Simulation summary

Calculations on MoFeNi6 (space group P4/mmm) with r²SCAN yield a ΔHf of -0.02 eV atom⁻¹.
Calculations on NaSrTaS4 (space group P2_1/m, no. 11) with r2SCAN+rVV10 yield a V/N of 25.3 Å3/atom.
Calculations on C7H8O (space group P2_1, no. 4) with r2SCAN+rVV10 yield a C44 of 8.5 GPa, a C55 of 4.7 GPa, a C66 of 12.7 GPa, a C15 of 0.0 GPa, a C25 of -2.9 GPa and a C35 of -1.4 GPa.
Calculations on YMgRh4 (space group F-43m, no. 216) with r²SCAN yield an ωp of 4.55 eV, a root-mean-square Fermi velocity of 4.60 ×10⁵ m/s and a λ × ρ0 of 11.6 ×10⁻¹⁶ Ω m².
Calculations on Gd2Si2O7 (space group P2_1/c, no. 14) with r²SCAN yield an average spin moment per Gd atom including induced moments of 7 μB.
Calculations on ThMoTe2O9 (space group C2/c) with r²SCAN yield a V/N of 15.0 Å3/atom. Experimentally, it has a volume of 14.87 Å³/atom (293 K, diffraction).
With r²SCAN, we obtain for Ag2Rh2TiS6 (space group C2/m, no. 12) a VB1–VB2 splitting of 0.39 eV.
Calculations on Pt2PdAl (space group Fmmm, no. 69) with r²SCAN (remark: metallic, and in good metals electrons carry most of the heat) yield a B/G of 3.34, a vl of 4.52 km s⁻¹, a shear sound velocity of 2.09 km s⁻¹, a Debye sound velocity vD of 2.35 km s⁻¹, a TD of 286 K and a theoretical minimum κL of 0.81 W/(m K).
With r2SCAN+rVV10, we obtain for C16H28N10NiO10 (space group P-1, no. 2) an electron mass 16° off the a-axis of 20 m_e.
Calculations on Ba2CaV2Si4O14 (space group P1, no. 1) with r2SCAN+U yield a C45 of 0.1 GPa, a C46 of 9.0 GPa and a C56 of 4.7 GPa.
With r²SCAN, we obtain for ScZrZn (space group I4mm, no. 107) a real part of the dielectric constant at a wavelength of 633 nm of 0.78 and an imaginary part of the dielectric function at 633 nm of 23.
With r²SCAN, we obtain for CaCo2AsP (space group I4mm) an interband imaginary permittivity ε″ at 0.5 eV of 29, an interband imaginary permittivity ε″ at 0.75 eV of 20, an interband imaginary permittivity ε″ at 1 eV of 17, an interband imaginary permittivity ε″ at 1.25 eV of 19, an interband imaginary permittivity ε″ at 1.5 eV of 16 and an interband imaginary permittivity ε″ at 2 eV of 15.
With r2SCAN+U, we obtain for MgNi2WO6 (space group R3, no. 146) an electron band mass of 6.70 m_e.
With r²SCAN, we obtain for Ta2Rh6B (space group Fm-3m, no. 225) an average QTAIM atomic volume of Ta of 12.9 Å^3, an average QTAIM atomic volume of Rh of 15.4 Å^3 and an average QTAIM atomic volume of B of 5.2 Å^3.
Calculations on Ca3PdAg8 (space group R3m) with r²SCAN yield a real part of the dielectric constant at a wavelength of 633 nm of -10 and an imaginary part of the dielectric function at 633 nm of 7.0.
Calculations on FeGeS (space group P2_1/c, no. 14) with r²SCAN yield an electron DOS mass mde of 2.7 m_e, a Nc at 300 K of 1.1e+20 cm^-3, an energy offset of the second conduction band from the first of 0.25 eV, a mh* of 3.0 m_e, a m*_DOS,h of 8.2 m_e and a Nv at 300 K of 5.9e+20 cm^-3.
Calculations on Hf2Co2In (space group Immm) with r²SCAN yield a mean imaginary part of the interband dielectric function from 800 to 2500 nm of 37.
Calculations on CaRhBi (space group Pnma) with r²SCAN yield an interband imaginary permittivity ε″ at 0.5 eV of 65, an interband imaginary permittivity ε″ at 0.75 eV of 36, an interband imaginary permittivity ε″ at 1 eV of 23, an interband imaginary permittivity ε″ at 1.25 eV of 15, an interband imaginary permittivity ε″ at 1.5 eV of 9.8 and an interband imaginary permittivity ε″ at 2 eV of 7.9.
With HSE, we obtain for KLuBeSe3 (space group Cmcm, no. 63) a calculated smallest direct gap of 3.07 eV and a calculated band gap including spin-orbit coupling of 2.86 eV.
Calculations on Zr5CrSb2 (space group I4/mcm) with r²SCAN (remark: With all its spins parallel, the crystal lies 79 meV per spin above this order in r2SCAN, which is far less than in the model. So its spins don't follow the model, and none of these values can be relied on) yield a ⟨μ_spin(Cr)⟩ within atomic spheres of 2.85 μB.
Calculations on ZnSnSb2 (space group P-4m2) with r2SCAN+rVV10 yield a V/N of 31.1 Å3/atom.
With r2SCAN+rVV10 shifted to the HSE06 gap, we obtain for 4H-GaSe a n(0) of 2.67, an ε_inf of 7.14, a refractive index n (λ = 589 nm) of 2.90, an optical birefringence (λ → ∞) of 0.052, a Δn at 589 nm of 0.033 and a direct absorption edge (α = 1 μm⁻¹) of 2.12 eV. Experiment gives GaSe (phase not stated) a refractive index of 3 (at 514 nm, coarsely rounded value), an electronic permittivity of 7 (single crystal, optical dielectric constant) and a size of the birefringence of 0.35 (single crystal, approximate).
With r²SCAN, we obtain for Ca2PdGa3 (space group Fmmm, no. 69) a N_3d(EF) of Ca in states/(eV·Ca atom) of 0.33, a N_4d(EF) of Pd in states/(eV·Pd atom) of 0.27, a N_4s(EF) of Ga in states/(eV·Ga atom) of 0.030 and a N_4p(EF) of Ga in states/(eV·Ga atom) of 0.51.
With r2SCAN+SOC, we obtain for C4H10AuO2PSe2 (space group Iba2) an energy separation of the spin-split valence bands of 1 meV and a spin-orbit-induced spin splitting in the conduction band of 4 meV.
With r²SCAN, we obtain for Sc4Ni2Sn5 (space group P2/m, no. 10) a V/N of 20.6 Å3/atom.
With r²SCAN, we obtain for AgPd2Se3 (space group P-3m1, no. 164) a ΔHf of -0.32 eV atom⁻¹.
With r²SCAN, we obtain for Be2Sn2As3P (space group C2) an electron band mass of 0.34 m_e.
With r²SCAN, we obtain for YMgSn3 (space group Pbcm, no. 57) a Vzz(Y) of 1.12 ×10²¹ V/m², an EFG asymmetry parameter η at the Y site of 0.48, a Vzz(Mg) of 0.91 ×10²¹ V/m², an EFG asymmetry parameter η at the Mg site of 0.26, a Mg quadrupolar coupling magnitude of 4.38 MHz and a maximum magnesium nuclear quadrupole resonance (NQR) frequency of 1.30 MHz.
Calculations on ScCoCu (space group Imma, no. 74) with r²SCAN yield an interband imaginary permittivity ε″ at 3 eV of 13 and an interband imaginary permittivity ε″ at 5 eV of 7.7.
Calculations on Ca2MnGaO5 (space group Ima2, no. 46) with r2SCAN+U yield a density of states at the Fermi level of 0.063 per eV per atom.
Calculations on RbPuGe2Br8 (space group P-1, no. 2) with HSE yield a calculated smallest direct gap of 2.97 eV.
With r²SCAN, we obtain for Ca2N2Br (space group C2/c) a reflectance at 450 nm of 17 %, a reflectance at 550 nm of 11 %, a reflectance at 633 nm of 29 % and a reflectance at 650 nm of 32 %.